HSE06 run on Tl2SeCl4Br2 in I4/mmm, (001) in-plane biaxial strain of +1.5% finished: volume = 30.4 Å³ per atom
r2SCAN run on chalcopyrite AgAlSe2 in I-42d, [110] axis strained uniaxially by -0.8% finished: threshold energy for strong absorption (10 per micrometer) = 3.297 eV, R at 589 nm = 21.81 %, real refractive index (589 nm) = 2.748, extinction coefficient at 589 nm = 0.107, real refractive index (193 nm) = 2.497, extinction coefficient at 193 nm = 1.602 [observed: unstrained AgAlSe2 (chalcopyrite, I-42d): refractive index = 2.47]
r2SCAN run on D019 Ti3In in P63/mmc, +1% uniaxial strain along [1-100] finished: volume = 18.1 Å³ per atom
r2SCAN+D3(BJ) run on P2OS2 in C2/m finished: effective mass of electrons = 0.47 m_0
HSE06 run on Cu3AsSe4 in P-43m (remark: doubtful: it includes the strain energy of another functional's geometry) finished: heat of formation = -0.21 eV atom⁻¹ [observed: Cu3AsSe4 (I-42m): formation enthalpy = -146.3 kJ/mol (powder, 298 K, EMF)]
LDA run on Sc2Rh4Au2B in I4/mmm (remark: doubtful: it includes the strain energy of another functional's geometry) finished: heat of formation = -0.72 eV atom⁻¹
PBEsol run on In6GaN7 in R3 (remark: doubtful: it includes the strain energy of another functional's geometry) finished: heat of formation = -0.23 eV atom⁻¹
MS-PBEl run on Na2TiWN4 in I-4 (remark: doubtful) finished: direction-averaged hole mass mh (harmonic mean) = 2.127 m_0